Computed values

tetragonal InCoY2C in P4/mmm by r2SCAN (remark: metallic, and in good metals electrons carry most of the heat) → bulk-to-shear modulus ratio 1.71, P-wave velocity V_P 5.22 km/s, transverse wave speed c_T 2.99 km/s, average elastic wave velocity v_m 3.32 km/s, T_D 368 K, minimum lattice thermal conductivity κ_min 0.86 W m⁻¹ K⁻¹
tetragonal Mn2BaP2 in I4/mmm by r2SCAN → bulk-to-shear modulus ratio 1.51, P-wave velocity V_P 4.62 km/s, transverse wave speed c_T 2.74 km/s, average elastic wave velocity v_m 3.03 km/s, T_D 326 K, minimum lattice thermal conductivity κ_min 0.73 W m⁻¹ K⁻¹ [measured: Debye temperature 348 K (ThCr2Si2-type tetragonal, single crystal, calorimetric, low-temperature heat capacity)]
trigonal IrPdCaO6 in P-31c by r2SCAN → bulk-to-shear modulus ratio 2.25, P-wave velocity V_P 5.27 km/s, transverse wave speed c_T 2.78 km/s, average elastic wave velocity v_m 3.11 km/s, T_D 396 K, minimum lattice thermal conductivity κ_min 1.1 W m⁻¹ K⁻¹
Y2GaGe in P21/m by r2SCAN (remark: metallic, and in good metals electrons carry most of the heat) → bulk-to-shear modulus ratio 1.36, P-wave velocity V_P 5.25 km/s, transverse wave speed c_T 3.20 km/s, average elastic wave velocity v_m 3.54 km/s, T_D 369 K, minimum lattice thermal conductivity κ_min 0.80 W m⁻¹ K⁻¹
Y3RhIr2In2Sn in Amm2 by r2SCAN (remark: metallic, and in good metals electrons carry most of the heat) → bulk-to-shear modulus ratio 3.48, P-wave velocity V_P 4.11 km/s, transverse wave speed c_T 1.87 km/s, average elastic wave velocity v_m 2.11 km/s, T_D 227 K, minimum lattice thermal conductivity κ_min 0.57 W m⁻¹ K⁻¹
monoclinic Bi3La6SbTe2 in C2/m by r²SCAN+rVV10 (remark: metallic, and in good metals electrons carry most of the heat) → bulk-to-shear modulus ratio 1.81, P-wave velocity V_P 3.69 km/s, transverse wave speed c_T 2.08 km/s, average elastic wave velocity v_m 2.31 km/s, T_D 210 K, minimum lattice thermal conductivity κ_min 0.41 W m⁻¹ K⁻¹
tetragonal InPd6Sc in P4/mmm by r2SCAN (remark: metallic, and in good metals electrons carry most of the heat) → bulk-to-shear modulus ratio 3.13, P-wave velocity V_P 4.66 km/s, transverse wave speed c_T 2.21 km/s, average elastic wave velocity v_m 2.49 km/s, T_D 295 K, minimum lattice thermal conductivity κ_min 0.80 W m⁻¹ K⁻¹
ScCo2Sb in Fm-3m by r2SCAN (remark: metallic, and in good metals electrons carry most of the heat) → bulk-to-shear modulus ratio 1.84, P-wave velocity V_P 5.63 km/s, transverse wave speed c_T 3.17 km/s, average elastic wave velocity v_m 3.52 km/s, T_D 427 K, minimum lattice thermal conductivity κ_min 1.1 W m⁻¹ K⁻¹
Hf7ZrO16 in I-4m2 by r2SCAN → bulk-to-shear modulus ratio 3.11, P-wave velocity V_P 5.36 km/s, transverse wave speed c_T 2.54 km/s, average elastic wave velocity v_m 2.86 km/s, T_D 382 K, minimum lattice thermal conductivity κ_min 1.2 W m⁻¹ K⁻¹
CaBePF in P4/nmm by r2SCAN → bulk-to-shear modulus ratio 1.61, P-wave velocity V_P 7.21 km/s, transverse wave speed c_T 4.20 km/s, average elastic wave velocity v_m 4.66 km/s, T_D 569 K, minimum lattice thermal conductivity κ_min 1.5 W m⁻¹ K⁻¹
monoclinic Fe2Y2C3 in C2/m by r2SCAN (remark: metallic, and in good metals electrons carry most of the heat) → bulk-to-shear modulus ratio 1.99, P-wave velocity V_P 6.13 km/s, transverse wave speed c_T 3.36 km/s, average elastic wave velocity v_m 3.75 km/s, T_D 472 K, minimum lattice thermal conductivity κ_min 1.3 W m⁻¹ K⁻¹
cubic Tl2SiF6 in Fm-3m by r2SCAN → bulk-to-shear modulus ratio 4.14, P-wave velocity V_P 2.36 km/s, transverse wave speed c_T 1.01 km/s, average elastic wave velocity v_m 1.14 km/s, T_D 133 K, minimum lattice thermal conductivity κ_min 0.37 W m⁻¹ K⁻¹
orthorhombic Ga2IrBa in Cmcm by r2SCAN (remark: metallic, and in good metals electrons carry most of the heat) → bulk-to-shear modulus ratio 2.41, P-wave velocity V_P 3.52 km/s, transverse wave speed c_T 1.82 km/s, average elastic wave velocity v_m 2.03 km/s, T_D 212 K, minimum lattice thermal conductivity κ_min 0.49 W m⁻¹ K⁻¹
monoclinic GeSiON2 in Cm by r2SCAN → bulk-to-shear modulus ratio 1.43, P-wave velocity V_P 7.79 km/s, transverse wave speed c_T 4.69 km/s, average elastic wave velocity v_m 5.18 km/s, T_D 661 K, minimum lattice thermal conductivity κ_min 1.8 W m⁻¹ K⁻¹
cubic Cd3MgSe4 in P-43m by r²SCAN+rVV10 → bulk-to-shear modulus ratio 3.54, P-wave velocity V_P 3.80 km/s, transverse wave speed c_T 1.72 km/s, average elastic wave velocity v_m 1.94 km/s, T_D 191 K, minimum lattice thermal conductivity κ_min 0.44 W m⁻¹ K⁻¹
CaV2O6 in C2/m by r2SCAN → bulk-to-shear modulus ratio 1.15, P-wave velocity V_P 4.85 km/s, transverse wave speed c_T 3.08 km/s, average elastic wave velocity v_m 3.38 km/s, T_D 416 K, minimum lattice thermal conductivity κ_min 1.0 W m⁻¹ K⁻¹
orthorhombic Fe5CaO7 in Cmcm by r²SCAN+U → bulk-to-shear modulus ratio 2.48, P-wave velocity V_P 6.88 km/s, transverse wave speed c_T 3.52 km/s, average elastic wave velocity v_m 3.94 km/s, T_D 532 K, minimum lattice thermal conductivity κ_min 1.6 W m⁻¹ K⁻¹
triclinic CsHS2O7 in P-1 by r2SCAN → bulk-to-shear modulus ratio 2.01, P-wave velocity V_P 2.60 km/s, transverse wave speed c_T 1.42 km/s, average elastic wave velocity v_m 1.59 km/s, T_D 187 K, minimum lattice thermal conductivity κ_min 0.48 W m⁻¹ K⁻¹
trigonal Mo3V8Ti in P3m1 by r2SCAN (remark: metallic, and in good metals electrons carry most of the heat) → bulk-to-shear modulus ratio 2.90, P-wave velocity V_P 6.50 km/s, transverse wave speed c_T 3.16 km/s, average elastic wave velocity v_m 3.55 km/s, T_D 436 K, minimum lattice thermal conductivity κ_min 1.2 W m⁻¹ K⁻¹
Ba2CaMg9 in R-3m by r2SCAN (remark: metallic, and in good metals electrons carry most of the heat) → bulk-to-shear modulus ratio 2.24, P-wave velocity V_P 4.17 km/s, transverse wave speed c_T 2.21 km/s, average elastic wave velocity v_m 2.47 km/s, T_D 236 K, minimum lattice thermal conductivity κ_min 0.49 W m⁻¹ K⁻¹
ZnMn2O8 in P-3 by r²SCAN+rVV10 → bulk-to-shear modulus ratio 1.29, P-wave velocity V_P 3.83 km/s, transverse wave speed c_T 2.36 km/s, average elastic wave velocity v_m 2.60 km/s, T_D 327 K, minimum lattice thermal conductivity κ_min 0.85 W m⁻¹ K⁻¹
hexagonal InAuCu6 in P-6m2 by r2SCAN (remark: metallic, and in good metals electrons carry most of the heat) → bulk-to-shear modulus ratio 3.68, P-wave velocity V_P 4.25 km/s, transverse wave speed c_T 1.90 km/s, average elastic wave velocity v_m 2.14 km/s, T_D 269 K, minimum lattice thermal conductivity κ_min 0.79 W m⁻¹ K⁻¹
Cs2NaGaF6 in R-3m by r2SCAN → bulk-to-shear modulus ratio 1.97, P-wave velocity V_P 3.79 km/s, transverse wave speed c_T 2.08 km/s, average elastic wave velocity v_m 2.32 km/s, T_D 269 K, minimum lattice thermal conductivity κ_min 0.67 W m⁻¹ K⁻¹
tetragonal MnBa2O4 in I4/mmm by r²SCAN+U → bulk-to-shear modulus ratio 1.92, P-wave velocity V_P 5.37 km/s, transverse wave speed c_T 2.98 km/s, average elastic wave velocity v_m 3.32 km/s, T_D 404 K, minimum lattice thermal conductivity κ_min 1.1 W m⁻¹ K⁻¹